PET-MAD-S 1.6 (machine-learned potential) predicts that YMg3Si2 (space group #191) has a volume of 20.7 Å³ per atom.
PBEsol predicts that Sn7Ge2Si7 (space group #156) (external pressure of 1 GPa) has a volume of 25.7 Å³ per atom.
LDA gives indium (space group #221) a volume of 26.5 Å³ per atom. When In (I4/mmm) is measured, the volume is 25.49 Å³/atom (diffraction).
PBEsol gives NiCu (space group #221) a volume of 10.8 Å³ per atom.
optB86b-vdW gives Fe2PtPd (space group #123) (biaxially strained by -3% in the (100) plane) a volume of 13.2 Å³ per atom.
PBEsol gives SrPbHfTiO6 (space group #47) a volume of 12.9 Å³ per atom.
SevenNet-l3i5 (machine-learned potential) gives RbLaTiO4 (space group #107) a volume of 17.1 Å³ per atom.
PET-OMAD-S (machine-learned potential) gives PtInTl (space group #216) a volume of 22.5 Å³ per atom.
LDA gives SnSi2O6 (space group #5) (external pressure of 4 GPa) a volume of 12.1 Å³ per atom.
PET-OMat-S (machine-learned potential) predicts that MgIn2TiS6 (space group #146) has a volume of 21.2 Å³ per atom.
PET-OMat-S+D3(BJ) (machine-learned potential) gives MoSSe (space group #187) (ordered, space group P-6m2, 30% unlike pairs) a volume of 18.5 Å³ per atom.
Stillinger-Weber (force field) gives Cd5S4Se (space group R3m) a volume of 25.4 Å³ per atom.
PBE gives Mg7V (space group I4/mmm) (+2.4% biaxial strain in the (110) plane) a volume of 21.8 Å³ per atom.
CHGNet 0.3.0 (machine-learned potential) gives Ba2Sb2O5 (space group #14) (biaxially strained by +2% in the (001) plane) a volume of 19.8 Å³ per atom.
PBE gives Sb4GaVS10 (space group #8) a volume of 25.7 Å³ per atom.
SevenNet-l3i5 (machine-learned potential) predicts that Sn2GeSi5 (space group #6) (biaxially strained by +1.5% in the (100) plane) has a volume of 24.6 Å³ per atom.
PBE+U predicts that Eu3CrC3 (space group #176) has a volume of 20.4 Å³ per atom.
PBEsol predicts that Hf3ZrO8 (space group #65) has a volume of 10.6 Å³ per atom.
GFN1-xTB (tight binding) predicts that GeSi5 (space group #119) has a volume of 22.3 Å³ per atom.
LAK gives zinc-blende SiGe a volume of 22.0 Å³ per atom.
PBE predicts that HfZr3V2 (space group #227) has a volume of 19.7 Å³ per atom.
PBEsol predicts that CoPt (space group #194) (ferromagnetic order) has a volume of 13.1 Å³ per atom. When CoPt (P4/mmm) is measured, the volume is 13.34 Å³/atom (diffraction).
LDA predicts that Y2ScAlN4 (space group #99) has a volume of 12.1 Å³ per atom.
SevenNet-0 (machine-learned potential) gives tantalum dioxyfluoride (space group #123) a volume of 15.5 Å³ per atom.
PBE predicts that Pd4GeSi3 (space group #6) has a volume of 15.4 Å³ per atom.
r2SCAN+rVV10 predicts that WMo3Te8 (space group #44) (external pressure of 6 GPa) has a volume of 23.1 Å³ per atom.
PET-OMat-S+D3(BJ) (machine-learned potential) gives ZrSn4S10 (space group P-3m1) (+1.6% biaxial strain in the (0001) plane) a volume of 22.8 Å³ per atom.
GFN1-xTB (tight binding) gives rock-salt lead selenide a volume of 26.0 Å³ per atom. As measured, PbSe (Fm-3m) has a volume of 28.45 Å³/atom (120 K, diffraction).
WC predicts that VCoSi (space group #216) has a volume of 12.9 Å³ per atom. Experiment gives VCoSi (Pnma) a volume of 12.23 Å³/atom (293 K, diffraction).
PBEsol predicts that orthorhombic silver sulfate has a volume of 13.5 Å³ per atom. In the lab, it shows a volume of 13.40 Å³/atom (diffraction).
PET-OMAD-S (machine-learned potential) gives HfTa3C4 (space group #221) (external pressure of 2.5 GPa) a volume of 11.1 Å³ per atom.
PET-OMat-S (machine-learned potential) predicts that GeC3Si6 (space group #8) (biaxially strained by +2% in the (001) plane) has a volume of 14.8 Å³ per atom.